Computed values

Crystal  Symmetry  Case  expt.  Method  Remark  Result
tetragonal Sn$_3$Ge$_5$  P$\bar{4}$m2  (110) plane strained biaxially by +1.5%, remaining dimensions unchanged  -  r2SCAN  -  mean NN distance 2.619 Å; min. Ge–1NN distance 2.551 Å; longest Ge bond length in the first coordination shell 2.664 Å
BeAl2Te3Se  P1  +3% uniaxial strain along [100]  -  r2SCAN  without LO-TO splitting  highest-frequency Γ mode without LO–TO splitting 448 cm⁻¹
monoclinic CuCdScS$_3$  Cm  -  -  TASK  -  calculated E$_g$ 1.95 eV
tetragonal GaAl$_2$PAs$_2$  I$\bar{4}$m2  -  -  GFN1-xTB (tight binding)  -  Hill-averaged shear modulus G$_H$ 32.36 GPa; VRH Young's modulus 83.23 GPa; elastic constant C$_{11}$ 115.7 GPa; elastic constant C$_{12}$ 30.08 GPa; elastic constant C$_{13}$ 50.24 GPa; elastic constant C$_{33}$ 91.33 GPa
rhombohedral Ga$_2$Sc$_3$N$_5$  R3m  -  -  LDA  -  calculated E$_g$ 2.28 eV
trigonal TiPtS$_2$Se$_2$  P3m1  uniaxial [1$\bar{1}$00] strain of -2%  -  r2SCAN+D3(BJ)  doubtful: the gap is so narrow that the bands may be crossed or inverted  calculated E$_g$ 0.09 eV
orthorhombic Mn$_2$PtB$_2$  Cmmm  -  -  HSE06  -  density of states within about 0.2 eV of the Fermi energy 0.214 states/eV per atom; spin polarization P close to the Fermi level 12.80 %; largest atomic spin magnetic moment 4.023 μ_B
hexagonal NaAgF$_2$  P6$_3$/mmc  -  -  optB88-vdW  -  calculated E$_g$ 1.52 eV
tetragonal Rb$_2$WOCl$_5$  I4mm  -  -  r2SCAN  -  atomic volume 27.1 A^3/atom
MgY2Se4  R-3m  -  -  r2SCAN+D3(BJ)  -  atomic volume 29.9 A^3/atom
MgCdSe2  I-42d  -  -  PBEsol  -  compression modulus 50 GPa
rock-salt ZrN  Fm-3m  -1.5% uniaxial strain along [111]  unstrained ZrN (Fm-3m): volume = 11.99 Å³/atom (diffraction)  PBEsol  -  atomic volume 11.7 A^3/atom